Q: What does r2SCAN+U give for HgCo2O4 (P21/m)?
A: The formation energy is -1.0 eV/atom.

Task: estimate the r2SCAN+rVV10 result for Li2SiTe3 (Cmc21).
Answer: density 4.00 g/cm³, energy above competing phases 33 meV/atom and cohesive energy 3.20 eV/atom

Q: What does r2SCAN give for MgIn2Br4 (Fd-3m)?
A: The magnetic moment is 0.0 μB/atom.

Q: What does r2SCAN give for SnS (tin(II) sulfide) (P21/m)?
A: The electronic permittivity is 14.04.
Measurements on SnS (Pnma) find an electronic permittivity of 19 (single crystal, along b, 300 K, oscillator fit to polarised far-infrared reflectivity).

Task: estimate the r2SCAN+D4 result for Hg3Mo2O8 (C2/m).
Answer: density 6.77 g/cm³

Q: What does r2SCAN+rVV10 give for GeBr (P-3m1)?
A: The volume is 30 Å³/atom.

Task: estimate the r2SCAN with independent particles and HSE06's gap, at 589 nm result for sulvanite-type copper tantalum sulfide (P-43m).
Answer: birefringence at 589 nm, if that lies below the direct gap 0.000 and refractive index at 589 nm, if that lies below the direct gap 2.62

Task: estimate the Boltzmann equation in r2SCAN result for LiLaTiO4 (P4/nmm) (temperature: 300).
Answer: mean lattice thermal conductivity at 300 K by the Boltzmann equation in r2SCAN 6.53 W/(m K), lattice thermal conductivity in r2SCAN at 300 K in the worst direction 4.80 W/(m K), ratio of the lattice thermal conductivity in r2SCAN at 300 K in the best direction to that in the worst 1.5, mean width of the phonons, as a share of their frequency, in r2SCAN at 300 K 2.6 % and share of the lattice thermal conductivity that is tunnelling between modes at 300 K by the Boltzmann equation in r2SCAN 11 %

Task: estimate the r2SCAN result for Ra5Ac (Cmmm).
Answer: formation energy 0.1 eV/atom

Task: estimate the time-dependent LDA result for ReIrB4 (P-6m2).
Answer: main peak of electron energy loss by TDDFT 28.0 eV

Q: What does r2SCAN+rVV10 give for LuTaC2 (P4/mmm)?
A: The magnetic moment is 0.0 μB/atom.

Task: estimate the Boltzmann equation in PET-MAD, on a structure that the potential relaxed and DFT didn't result for YBO3 (yttrium borate) (C2/c) (temperature: 300, grain: 20).
Answer: share of the lattice thermal conductivity that is tunnelling between modes at 300 K by the Boltzmann equation in a learned potential 7 %, share of the heat-carrying phonons' scattering that is by four-phonon collisions at 300 K by the Boltzmann equation in a learned potential 3 %, free path beyond which half of the heat is carried at 300 K by the Boltzmann equation in a learned potential 50.4 nm and mean lattice thermal conductivity in grains of 20 nm at 300 K by the Boltzmann equation in a learned potential 2.38 W/(m K)

Q: What does r2SCAN give for CsLiWO4 (caesium lithium tungstate) (P63)?
A: The electronic permittivity is 2.50, the lowest optical vibration at Γ is 16 cm⁻¹ and the highest vibration at Γ, with the longitudinal shift is 974 cm⁻¹.

Task: estimate the HSE06 result for PO2 (Fdd2).
Answer: electronic permittivity 2.46, lowest optical vibration at Γ 34 cm⁻¹ and highest vibration at Γ, with the longitudinal shift 1385 cm⁻¹

Task: estimate the r2SCAN+D4 result for AlO(CNO) (Pmmn).
Answer: volume 12 Å³/atom

Task: estimate the r2SCAN result for LaPt2Be2C (I4/mmm).
Answer: resistivity at 300 K of a square wire 8 nm wide in r2SCAN 18.7 μΩ cm